At the DFT (r2SCAN) level, Nb$_3$TiCN$_3$ [P3m1, no. 156] (-2.4% uniaxial strain along [11-20]) shows a density of states N(E) averaged over approximately E$_F$ ± 0.2 eV of 0.400 states/eV per atom, a ΔE vs. the undeformed cell of 6.021 meV atom⁻¹ and a σ (uniaxial, tension positive) of -7.561 GPa.
At the DFT (r2SCAN) level, Al$_2$Ga$_4$PSb$_5$ [P3m1, no. 156] (+1.5% uniaxial strain along [1-100]) shows an average volume per atom of 28 Å³ per atom.
At the DFT (PBEsol) level, NbZnF$_6$ [Fm$\bar{3}$m, no. 225] (-0.5% biaxial strain in the (001) plane) (remark: doubtful: the average over energy may be far from the value at the Fermi level itself, and can even change the other way) shows a density of states N(E) averaged over approximately E$_F$ ± 0.2 eV of 1.814 states/eV per atom.
At the DFT-LDA level, RuAgF6 [R-3] (+2.4% uniaxial strain along [0001]) shows a maximum spin magnetic moment on a single atom of 1.464 μB.
At the DFT (PBEsol) level, BiInAu$_3$ [P3m1, no. 156] (+3% biaxial strain in the (0001) plane) shows an average volume per atom of 23 Å³ per atom.
When Ba2BiTaO6 (R-3) is measured, the band gap is 3.2 eV (film, 40 nm, optical absorption). According to hybrid DFT (HSE06), Ba2BiTaO6 [C2/m] has a calculated band gap E$_g$ of 3.5 eV.
According to SG4, Y3Ru2Au [P4/mmm] has a formation energy of -0.5 eV atom⁻¹.
At the vdW-DF2 level, Co$_2$BeSi [P4/mmm, no. 123] shows a lowest optical phonon frequency at Γ (imaginary shown as negative) of 163.4 cm-1.